Calculated properties

Crystal	Space group	Case	Functional	Remark	Result	expt.
La2NiGaO6	C2/m	-	HSE06	-	computed widest gap near the Fermi level 1.098 eV; computed gap between filled and empty levels 1.098 eV; largest spin moment on one atom 0.932 μB	-
monoclinic SrSn2Se3	C2/m, no. 12	In replacing Sn (In_Sn), 1-in-10 replacement	HSE06	-	computed widest gap near the Fermi level 0.758 eV; computed gap between filled and empty levels 0.000 eV	-
n = 2 Ruddlesden–Popper Sr3Ti2O7	-	Mo replacing Sr (Mo_Sr) (12-fold site), dopant: Mo, 8.33%	PBEsol	doubtful: the moment doesn't fit the electron count, so bands are partly filled on this k-mesh	computed widest gap near the Fermi level 1.967 eV; computed gap between filled and empty levels 0.000 eV	undoped Sr3Ti2O7 (I4/mmm): band gap 3.44 eV (powder, 295 K, diffuse reflectance)
orthorhombic Na2AuSb	Cmcm, no. 63	-	revTPSS	-	computed widest gap near the Fermi level 0.281 eV; computed gap between filled and empty levels 0.281 eV	-
LiNbO3-type zinc metastannate	R3c, no. 161	C replacing O (C_O), 1-in-24 replacement	HSE06	-	computed widest gap near the Fermi level 2.191 eV; computed gap between filled and empty levels 2.191 eV; net spin moment of the cell 2 μB; largest spin moment on one atom 1.131 μB	undoped ZnSnO3 (R3c): band gap 3.4 eV
orthorhombic NaCNS	Pnma, no. 62	-	HSE06	-	computed widest gap near the Fermi level 5.371 eV; computed gap between filled and empty levels 5.371 eV	-
InNbO4	P2/c	-	HISS	-	computed widest gap near the Fermi level 5.644 eV; computed gap between filled and empty levels 5.644 eV	-
triclinic In7P4Sb3	P1, no. 1	neutral Sb-on-P antisite (Sb_P) (site 4 of 4), supercell of 28 atoms	HSE06	-	computed widest gap near the Fermi level 0.533 eV; computed gap between filled and empty levels 0.533 eV	-
orthorhombic strontium orthosilicate	Fddd, no. 70	Sn replacing Si (Sn_Si), 1-in-6 replacement	HSE06	-	computed widest gap near the Fermi level 5.077 eV; computed gap between filled and empty levels 5.077 eV	-
rhombohedral bismuth telluride	-	Si replacing Bi (Si_Bi), 1-in-14 replacement	r2SCAN+D3(BJ)	-	computed widest gap near the Fermi level 0.543 eV; computed gap between filled and empty levels 0.000 eV	undoped Bi2Te3 (rhombohedral tetradymite, R-3m): band gap 0.13 eV (earlier experiments)
orthorhombic tantalum pentoxide	Cmmm, no. 65	Rh replacing Ta (Rh_Ta), 1-in-12 replacement	DD-r2SCANH	-	computed widest gap near the Fermi level 2.565 eV; computed gap between filled and empty levels 2.565 eV; net spin moment of the cell 2 μB; largest spin moment on one atom 0.855 μB	undoped Ta2O5 (phase not stated): band gap 3.85 eV (crystalline)
monoclinic Sn3Ge3Se5Te	Cm, no. 8	-	HSE06	-	computed widest gap near the Fermi level 0.494 eV; computed gap between filled and empty levels 0.494 eV	-